r2SCAN gives L12 Cu₃Pt an elastic constant (C11) of 236 GPa, an elastic constant (C12) of 168 GPa and an elastic constant (C44) of 90.0 GPa.
r2SCAN+rVV10 predicts that the 237Np Mössbauer spectrum of Cu₃F₁₂NpTl₂ (space group No. 166) has an isomer shift against NpAl2 (Np) of -7 mm/s.
r2SCAN+U+rVV10 gives CrMn₅O₁₂ (space group No. 12) a hole mass (along b) of 1.7 m_e and a hole mass (along a) of 1.7 m_e.
As measured, F5H8N (I41/a) has a volume of 9.95 Å³/atom (diffraction). r2SCAN+rVV10 gives F₅H₈N (space group No. 88) a volume of 9 Å³ per atom.
r2SCAN+rVV10 gives Na2HfBr6 (space group P-31m) an energy of formation of -1.7 eV per atom.
HSE06 gives C₁₂H₁₀N₄O₂ (space group No. 14) a theoretical least direct gap of 3.88 eV and a theoretical band gap with spin-orbit coupling of 3.80 eV.
r2SCAN gives IrNi₂Sc₅ (space group No. 140) a wavelength (dip in reflectance) of 500 nm and a reflectance (dip in reflectance) of 45 %.
r2SCAN+rVV10 shifted to the HSE06 gap predicts that Cl₈H₂KU (space group No. 2) has an onset of direct absorption at 1 per μm of 4.88 eV, a theoretical onset above band gap of 1.14 eV, an onset of direct absorption at 10 per μm of 5.12 eV, a direct absorption at 589 nm of 0.00 per μm and an efficiency of an ideal solar cell 0.5 μm thick by direct absorption of 0.0 %.
r2SCAN gives Ba₄O₁₂Ta₂TiZn (space group No. 141) a quadrupole coupling size (Zn) of 9.98 MHz, a highest NQR line (Zn) of 2.99 MHz, a field gradient Vzz (Ti) of -2.62 ×10²¹ V/m², a field gradient's asymmetry (Ti) of 0.00, a quadrupole coupling size (Ti) of 15.7 MHz and a highest NQR line (Ti) of 3.35 MHz.
r2SCAN+rVV10 gives Cl₁₄CsV (space group No. 5) a net moment of 0.0 μB per atom.
r2SCAN+rVV10 shifted to the HSE06 gap predicts that K2PuSbTe4 (space group P2/m) has a theoretical onset above band gap of 0.29 eV, an onset of direct absorption at 10 per μm of 2.62 eV, a direct absorption at 589 nm of 4.4 per μm and an efficiency of an ideal solar cell 0.5 μm thick by direct absorption of 21.4 %.
r2SCAN predicts that Cu₂Na₂SeTe (space group No. 187) has a field gradient Vzz (Na) of -0.061 ×10²¹ V/m², a field gradient's asymmetry (Na) of 0.00, a quadrupole coupling size (Na) of 0.154 MHz, a highest NQR line (Na) of 0.077 MHz, a field gradient Vzz (Te) of -4.54 ×10²¹ V/m² and a field gradient's asymmetry (Te) of 0.00.
r2SCAN+rVV10 gives InNaTe₄Zn₂ (space group No. 121) a volume of 32 Å³ per atom.
r2SCAN gives CaSc4O6 (space group Cmcm) a daylight through a 10 nm film of 89 %, a width of hyperbolic range of 0.69 eV and a mean interband ε2 from 800 to 2500 nm of 8.2.
HSE06 gives Br₂Cl₆Ga₂Mg (space group No. 147) a theoretical band gap of 4.6 eV.
r2SCAN+rVV10 gives Cd₂PSb₃Sn₂ (space group No. 5) a hydrostatic bulk modulus of 49.0 GPa.
r2SCAN gives CNbTa (space group No. 12) (remark: metallic, and in good metals electrons carry most of the heat) a bulk over shear modulus of 1.92, a longitudinal sound speed of 6.15 km/s, a transverse sound speed of 3.41 km/s, a mean sound speed of 3.80 km/s, a Debye temperature of 470 K and a minimum lattice thermal conductivity of 1.2 W/(m K).
r2SCAN predicts that CClNa₃O₃ (space group No. 167) has an electron density of states mass of 0.53 m_e, an effective density of conduction states at 300 K of 9.7e+18 per cm³, a distance to the next conduction band of 1.43 eV, a hole mass of 8.9 m_e, a hole density of states mass of 7.1 m_e and an effective density of valence states at 300 K of 4.7e+20 per cm³.
r2SCAN+U gives BaCoO₅Sm₂ (space group No. 71) a net moment without 4f moments of 0.00 μB per formula unit.
r2SCAN gives CP₃S₄Sc₈ (space group No. 166) a states at the Fermi level per eV per atom of its element (Sc 3d) of 0.55, a states at the Fermi level per eV per atom of its element (C 2p) of 0.059, a states at the Fermi level per eV per atom of its element (P 3p) of 0.074 and a states at the Fermi level per eV per atom of its element (S 3p) of 0.064.
r2SCAN+rVV10 gives C12H6Cl4 (space group C2/c) a nearest neighbours (C–H) of 1.08 Å, a nearest neighbours (C–C) of 1.38 Å and a nearest neighbours (C–Cl) of 1.74 Å.
r2SCAN gives YCo9Zn2 (space group P4/mbm) a net moment of 1.2 μB per atom.
r2SCAN predicts that AuZn₁₃ (space group No. 12) has a states at the Fermi level per eV per atom of its element (Au 5d) of 0.060 and a states at the Fermi level per eV per atom of its element (Zn 3d) of 0.006.
r2SCAN shifted to the HSE06 gap gives Na2MoO3(SeO3) (space group P213) a refractive index at long wavelengths of 1.87, an electronic permittivity of 3.50, a refractive index at 589 nm of 1.92, a Abbe number of 26, an onset of direct absorption at 1 per μm of 5.11 eV and a theoretical onset above band gap of 0.02 eV.
r2SCAN predicts that Ag₂F₅FrRb (space group No. 123) has a site moments (Ag) of 0.07 μB.
r2SCAN predicts that CoSn3 (space group P21/m) has a mean Bader charge (Co) of -0.29 e and a mean Bader charge (Sn) of 0.10 e.
r2SCAN+rVV10 gives LiBrO4·3H2O (space group P63mc) an electrons per atom (filled shells, H 1s) of 0.4, a band centre from the valence band top (filled shells, H 1s) of -6.05 eV, an electrons per atom (filled shells, Br 4p) of 1.7, a band centre from the valence band top (filled shells, Br 4p) of -6.26 eV, an electrons per atom (filled shells, O 2p) of 4.9 and a band centre from the valence band top (filled shells, O 2p) of -2.46 eV.
r2SCAN gives B₃Ca₅FO₉ (space group No. 8) an electrons per atom (filled shells, B 2p) of 1.1, a band centre from the valence band top (filled shells, B 2p) of -4.06 eV, an electrons per atom (filled shells, O 2p) of 5.1, a band centre from the valence band top (filled shells, O 2p) of -2.40 eV, an electrons per atom (filled shells, F 2p) of 5.8 and a band centre from the valence band top (filled shells, F 2p) of -4.12 eV.
r2SCAN gives Rb2K2Hg2O (space group C2/m) a states at Fermi level with spin-orbit coupling of 0.25 per eV per atom.
r2SCAN+rVV10 gives K2PdSb2 (space group Cmcm) a field gradient Vzz (Sb) of 22.7 ×10²¹ V/m², a field gradient's asymmetry (Sb) of 0.05, a quadrupole coupling size (Sb) of 298 MHz and a highest NQR line (Sb) of 89.4 MHz.
r2SCAN predicts that Ru₃Y₄Zn (space group No. 123) has a colour CIELAB (L*) of 77, a colour CIELAB (a*) of 0.00, a colour CIELAB (b*) of 8 and a colour CIELAB (C*) of 8.
r2SCAN predicts that CaSc₄Zn₅ (space group No. 123) has a shear modulus of 45.4 GPa, a Young's modulus of 112 GPa, a Poisson ratio of 0.23, a density of 4.67 g/cm³, a hydrostatic bulk modulus of 70.1 GPa and a universal anisotropy index of 0.84.